formula	space group	system	method	remark	volume per atom [Å^3/atom]	experiment
stannite SnHgCu2Te4	-	(001) biaxial strain, ε = +1.5%	DFT-r2SCAN	-	30.6	-
orthorhombic LaHgS2 (lanthanum mercury sulfide)	Pmma, orthorhombic	-	HISS	-	25.4	-
cubic Ba-Na-In compound Ba2NaIn	Fm-3m, cubic	-	DFT-r2SCAN	-	41.9	-
trigonal RaPbWO6 (radium lead tungsten oxide)	P312, trigonal	-	PET-MAD-S 1.6 (machine-learned potential)	-	16.9	-
zinc-blende InSb	F-43m	-	DFT-PBEsol	-	34.7	volume 33.98 Å³/atom (diffraction)
trigonal Mg2K2Si2O7	P-31m, trigonal	-	SevenNet-0+D3(BJ) (machine-learned potential)	-	11.4	-
tetragonal Pd-Au-Zn compound PdAu2Zn	P4mm, tetragonal	-	DFT-r2SCAN	-	15.8	-
KBaSb	F-43m	-	DFT-r2SCAN	-	46.8	-
Nb6As5P	P-62m	-	MS0	-	17.0	-
HfTi2In	P4/mmm	-	DFT-HSE06	-	19.1	-
MoPd	Pmma	-	DFT-r2SCAN	-	15.0	-
rhombohedral Ba-Au-Ga compound BaAu2Ga	R-3m, rhombohedral	-	DFT (LDA)	-	24.4	-
orthorhombic RbCN	Pmmn, orthorhombic	-	DFT-r2SCAN	-	26.3	-
orthorhombic LiNi2P2 (lithium nickel phosphide)	Fmmm, orthorhombic	-	DFT-HSE06	-	12.6	LiNi2P2 (I4/mmm): volume 13.04 Å³/atom (diffraction)
LaAg3AuIn	R3m	-	DFT-r2SCAN	-	21.1	-
trigonal ZrHf4S9Te	P3m1, trigonal	under uniaxial strain of +3% in the [11-20] direction	optB88-vdW	-	23.2	-
orthorhombic GaAuO3 (gallium gold oxide)	Cmmm, orthorhombic	-	SCAN+rVV10	-	11.4	-
Cs2RbRhF6	R-3	-	DFT-r2SCAN	-	19.8	-
Ag2BiGaTe4	I-4	-	MACE-MPA-0 (machine-learned potential)	-	35.9	-
ilmenite zinc tin trioxide	-	-	DFT-PBEsol	-	11.4	-
tetragonal Ti-Fe-Al compound Ti3FeAl4	P4/mmm, tetragonal	-	MS-B86bl	-	15.2	-
tetragonal BaCd2Sb (barium cadmium antimonide)	P4mm, tetragonal	-	PET-OMat-S (machine-learned potential)	-	34.3	-
cubic Ce3FeN (cerium iron nitride)	Pm-3m, cubic	-	DFT-PBEsol	not the ground state	21.0	-
hexagonal BaCuSb (barium copper antimonide)	P-6m2, hexagonal	-	DFT-r2SCAN	-	29.2	-
moganite (SiO2)	C2/c	-	PET-OMat-S (machine-learned potential)	-	13.7	volume 12.67 Å³/atom (298 K, diffraction)
hexagonal yttrium disilicide	-	under uniaxial strain of +3.6% in the [1-100] direction	DFT-r2SCAN	-	19.1	unstrained YSi2 (P6/mmm): volume 17.53 Å³/atom (diffraction)
trigonal Al2Cd2S2Se3	P-3m1, trigonal	-	HSE06+D3	-	23.3	-
4Hb-tantalum disulphide	P6_3/mmc, hexagonal	(0001) biaxial strain, ε = -1%	rVV10	-	19.4	unstrained TaS2 (Fmm2): volume 35.06 Å³/atom (diffraction)
CuAuCdGeS3Te	P1	at 4 GPa	DFT-r2SCAN	-	21.6	-
TaCoNi2	Fmmm	-	BEEF-vdW	-	12.4	-
rhombohedral In2CoNiSb2 (indium cobalt nickel antimonide)	R3m, rhombohedral	(10-10) biaxial strain, ε = +1%	DFT-HSE06	-	19.6	-
tetragonal Hf-Ta-Ru compound HfTa2Ru3	P4/mmm, tetragonal	-	MS1	-	15.9	-